DFT results

* orthorhombic MgAl2 [Cmcm], neutral magnesium-site vacancy, aluminum-rich, 36 atoms/cell: SevenNet-0 (machine-learned potential) E_form 0.43 eV
* TaSeS [R3m], sheet, 3 layers: LDA (remark: doubtful) work function Φ 5.96 eV
* ZrCuSiAs [P4/nmm], Ga substituting for Si, 25% Ga: rSCAN near-Fermi-level density of states (DOS, window half-width ≈ 0.4 eV) 0.190 states/eV per atom
* beta-Ga2O3, (100)-oriented surface, slab thickness = 11.9 Å: optB88-vdW (remark: doubtful: it includes the strain energy of another functional's geometry) surface energy σ 0.76 J m-2
* WMoO4 [Cm], sheet, 2 layers: r2SCAN VBM depth below vacuum 6.69 eV
* trigonal Ga6AsSb5 [P3m1], neutral antimony-site vacancy (site 3 of 5), 36-atom simulation cell: LDA average outward movement of the atoms coordinating the defect site -0.626 Å, maximum displacement of a host atom from its unrelaxed position 0.978 Å
* tetragonal KLaTi2O6 [P4/mmm], substitutional strontium impurity at the potassium site, 1 of 4 replaced: PET-OMat-S (machine-learned potential) substitutional energy -2.31 eV
* tetradymite-type Sb2SeTe2 [R-3m], two-dimensional crystal, 1 monolayer: PBE+D3(BJ) enthalpy of formation -0.11 eV per atom
* fluorite-type PtAl2 [Fm-3m], neutral interstitial carbon atom, 24-atom simulation cell: PBEsol maximum displacement of a host atom from its unrelaxed position 0.991 Å
* zinc blende SiSn, neutral tin interstitial, tin-rich, 32 atoms/cell: RPBE (remark: doubtful: it includes the strain energy of another functional's geometry) E_form 3.93 eV
* Th2S3-type Ti2O3 [Pnma], (001)-oriented surface, slab thickness = 8.2 Å: PET-OMAD-S (machine-learned potential) surface energy σ 2.04 J m-2
* orthorhombic TaWMoP3 [Amm2], (010)-oriented surface, slab thickness = 9.7 Å: r2SCAN work function Φ 4.46 eV
* Sn2S3Se [Pmc21], sheet, 1 layer: PBE+D3(BJ) enthalpy of formation -0.40 eV per atom
* tetragonal IrPtCu2Al8 [P422]: rSCAN (remark: doubtful: it includes the strain energy of another functional's geometry) ΔE_mix vs. I422 PtCuAl4 and I422 IrCuAl4 -1.971 meV atom⁻¹
* rock salt YSb [Fm-3m], substitutional silicon impurity at the antimony site, 1 of 16 replaced: MACE-MPA-0 (machine-learned potential) substitutional energy 1.37 eV
* hexagonal AuZn [P6_3/mmc], (10-10)-oriented surface, slab thickness = 6.8 Å: rev-vdW-DF2 near-Fermi-level density of states (DOS, window half-width ≈ 0.2 eV) 0.289 states/eV per atom
* orthorhombic perovskite CaRuO3, (100)-oriented surface, slab thickness = 11.1 Å: PBE net magnetization 0.33 μB per atom
* hexagonal Nb2S3Se [P-6m2], neutral niobium-site vacancy (site 1 of 3), 36-atom cell, μ_i = μ_i(pure element): PBE+D3(BJ) E_form 4.52 eV
* cuprite-type Ag2O, (111)-oriented surface, slab thickness = 10.7 Å: LDA VBM depth below vacuum 5.27 eV
* orthorhombic GaAl11 [Amm2], neutral gallium interstitial, gallium-rich, 36 atoms/cell: PBEsol (remark: doubtful) E_form 2.54 eV
* Ta2NbC3 [P-62m], (10-11) surface, 5.0 Å film: PBEsol (remark: doubtful) near-Fermi-level density of states (DOS, window half-width ≈ 0.2 eV) 0.114 states/eV per atom
* orthorhombic WMo2 [Fmmm], (100)-oriented surface, slab thickness = 7.8 Å: r2SCAN+rVV10 work function Φ 4.22 eV
* TaWSe4 [P-6m2], Br substituting for Se (next to 3 Ta), 1 in 16: LDA near-Fermi-level density of states (DOS, window half-width ≈ 0.4 eV) 0.255 states/eV per atom
* monoclinic HfZr5N6 [P2/m], substitutional oxygen impurity at the nitrogen site (site 2 of 4), 1 of 12 replaced: PBEsol near-Fermi-level density of states (DOS, window half-width ≈ 0.4 eV) 0.323 states/eV per atom
* 2H-WS2 [P6_3/mmc], two-dimensional crystal, 2 ML: rev-vdW-DF2 VBM depth below vacuum 5.56 eV [measured: WS2 (R3m): ionisation energy = 5.74 eV (film, 1 layer)]
* hexagonal HfZrN2 [P-6m2], neutral zirconium-site vacancy, 36-atom cell, μ_i = μ_i(pure element): PET-OMAD-S (machine-learned potential) E_form 4.63 eV
* tetragonal CdAl2S4 [I-4]: LDA computed widest band gap in the vicinity of the Fermi level 2.891 eV, computed energy gap between occupied and unoccupied states 2.891 eV [measured: optical gap = 3.94 eV (assuming a direct transition, at 85 K, from optical transmittance and reflectance, on a single crystal)]
* orthorhombic AuCuSn2 [Imm2], (010)-oriented surface, slab thickness = 15.7 Å: PET-MAD-S 1.6 (machine-learned potential) surface energy σ 1.05 J m-2
* Zn3S2Se [P3m1], Cl substituting for Se (site 1 of 2), 1 in 8: PBE cell length a 3.923 Å, lattice constant c 19.34 Å, mean dopant–neighbour distance over the 4 closest atoms 2.582 Å, relative variation of the volume per atom 1.022 %
* β-LiPb [Pm-3m], (110) surface, 9.9 Å film: PBE+D3 work function Φ 3.55 eV
* α-MoSi2, (100)-oriented surface, slab thickness = 8.0 Å: LDA (remark: doubtful: it includes the strain energy of another functional's geometry) surface energy σ 3.07 J m-2
* rhombohedral InAlPAs [R3m], neutral interstitial oxygen atom, 28-atom cell, μ_i = μ_i(pure element): PBE+D3(BJ) (remark: doubtful: it includes the strain energy of another functional's geometry) E_form -2.39 eV